LDA predicts that CdI2-type tin(IV) selenide has a calculated E_g^dir of 0.618 eV. Measurements on it find a smallest direct gap of 1.62 eV (CdI2 type (C6), direct transition, optical absorption).
HSE03 predicts that tetragonal PbZnNa₂O₄ (I4̄m2) (external pressure of 3 GPa) has a calculated E_g^dir of 2.697 eV.
PBE gives PbCdTe2 (C2/m) (-1% biaxial strain in the (001) plane) (remark: doubtful: the gap is so narrow that the bands may be crossed or inverted) a calculated E_g^dir of 0.423 eV.
r2SCAN gives hexagonal silver(I) chloride (AgCl) (P6₃mc) a calculated E_g^dir of 1.543 eV. In experiments on AgCl (Fm-3m), the smallest direct gap is 5.1 eV (roughly, at an unstated temperature, from the absorption edge).
GW (G0W0 from PBE) gives zinc-blende aluminum antimonide ((001) plane strained biaxially by -4.5%, remaining dimensions unchanged) a calculated E_g^dir of 3.088 eV. Experimentally, AlSb (F-43m) has a smallest direct gap of 2.22 eV (single crystal, 300 K, p-type, electroreflectance).
GW (G0W0 from PBE) predicts that cubic gallium(III) phosphide (under +1.5% shear between [110] and [001]) has a calculated E_g^dir of 2.605 eV. Measurements on unstrained GaP (zincblende, F-43m) find a smallest direct gap of 2.78 eV (300 K, at zone centre).
r2SCAN0 gives monoclinic KO₃Cl (P2₁/m) (under +2.25% shear between [100] and [010]) a calculated E_g^dir of 8.233 eV. In experiments on unstrained KO3Cl (P21/m), the band gap is 8.0 eV (reflection and photoemission yield spectra).
HSEsol gives tetragonal ordered In₀.₇₅Ga₀.₂₅Te (I422) a calculated E_g^dir of 0.516 eV.
r2SCAN+rVV10 gives In5P3As2 (R3m) a calculated E_g^dir of 0.594 eV. In the lab, In5P3As2 (alloy, F-43m) shows a band gap of 0.93 eV (film, 4 K, photoluminescence).
GLLB-SC predicts that Ba2ZrSnO6 (Fm-3m) (+1% biaxial strain in the (001) plane) has a calculated E_g^dir of 6.189 eV. In the lab, unstrained BaZr0.5Sn0.5O3 (alloy, Pm-3m) shows a band gap of 4.2 eV (UV-vis diffuse reflectance at room temperature).
r2SCAN gives cubic cesium tin tribromide (Pm3̄m) a calculated E_g^dir of 0.622 eV.
PBE predicts that HfZrSn2O8 (Pm) (on the lattice of HfZrTi2O8) has a calculated E_g^dir of 2.777 eV.
PBE0@PBE predicts that trigonal ZnPbSeTe (P3m1) has a calculated E_g^dir of 2.840 eV.
PBE+D3(BJ) gives hexagonal ordered Ge₁.₅Si₁.₅N₄ (P6̄) a calculated E_g^dir of 3.267 eV.
PBE+D3(BJ) gives α-TiNBr (Pmmn) a calculated E_g^dir of 0.583 eV.
PBE0 predicts that cubic Y₃GaN₄ (P4̄3m) has a calculated E_g^dir of 2.229 eV.
GW (G0W0 from PBE) gives wurtzite BeS (P63mc) a calculated E_g^dir of 6.654 eV.
HSE06@PBE gives monoclinic ZnCd₅SSe₅ (Pm) (uniaxial strain ∥ [010]: +1.2%) a calculated E_g^dir of 1.320 eV.
LAK gives monoclinic SnZrO₄ (C2) ((001) plane strained biaxially by +1.5%, remaining dimensions unchanged) (remark: doubtful: a control may not isolate what it is meant to, or may not be quite as described) a calculated E_g^dir of 3.247 eV.
PBEsol0 gives tetragonal BST50 (BaSrTi₂O₆) (P4/mmm) a calculated E_g^dir of 3.895 eV. In experiments on BaSrTi2O6 (alloy, Pm-3m), the smallest direct gap is 3.96 eV (film, optical transmittance).
WC gives GeSi5C6 (Cm) (on the lattice of PbSi5C6) a calculated E_g^dir of 1.576 eV.
HSE06 predicts that In2GaN3 (Imm2) has a calculated E_g^dir of 1.077 eV.
PBE0 predicts that hexagonal Al₂NP (P6̄m2) has a calculated E_g^dir of 2.481 eV.
PBEsol predicts that cubic InKCs₂I₆ (Fm3̄m) (biaxially strained by +2.4% in the (001) plane) has a calculated E_g^dir of 1.268 eV.
r2SCAN+D3(BJ) predicts that trigonal InScTe₃ (P3m1) has a calculated E_g^dir of 0.827 eV.
vdW-DF-C09 gives Zn2In2S5 (P-3m1) (remark: doubtful: the gap is so narrow that the bands may be crossed or inverted) a calculated E_g^dir of 0.314 eV. In the lab, Zn2In2S5 (IIIa, R3m) shows a band gap of 2.65 eV (77 K, direct, E perpendicular to c, reflection).
PBEsol gives In3AlN4 (Pm) a calculated E_g^dir of 0.365 eV.
B3LYP predicts that monoclinic Pb₃Cd₂Se₂Te₃ (Cm) has a calculated E_g^dir of 2.126 eV.
GW (G0W0 from PBE) gives monoclinic ordered Zr₀.₅Ti₀.₅Cl₄ (P2) (biaxially strained by +1.5% in the (001) plane) a calculated E_g^dir of 5.106 eV.
HSE06@PBE predicts that InGaAl8P10 (Cm) (on the lattice of InGaAl8As10) has a calculated E_g^dir of 2.291 eV.
WC gives trigonal ordered AlP₀.₅As₀.₅ (P3m1) (under +3.6% shear between [11̄00] and [0001]) a calculated E_g^dir of 1.844 eV.
PBEsol gives monoclinic GaInPAs (Pm) (biaxially strained by -1.2% in the (100) plane) a calculated E_g^dir of 0.359 eV.